Simulation summary

## TlKS [Pnma]
r2SCAN results
K0: 16 GPa

## tetragonal Ba2YFe3O8 [P4/mmm], biaxially strained by -0.75% in the (100) plane
r2SCAN results
unit cell dimension c: 11.83 angstrom
D_calc: 6.047 g/cm3
avg. NN distance rNN: 2.087 angstrom
minimum first-shell coordination distance d_min of O: 1.841 angstrom
longest O–neighbour distance in the first coordination sphere: 2.187 angstrom
lattice strain perpendicular to the (100) planes: 0.742 %
measured: unstrained Ba2YFe3O8 (P4/mmm): a = 3.917, c = 11.825 Å (295 K, neutron powder diffraction)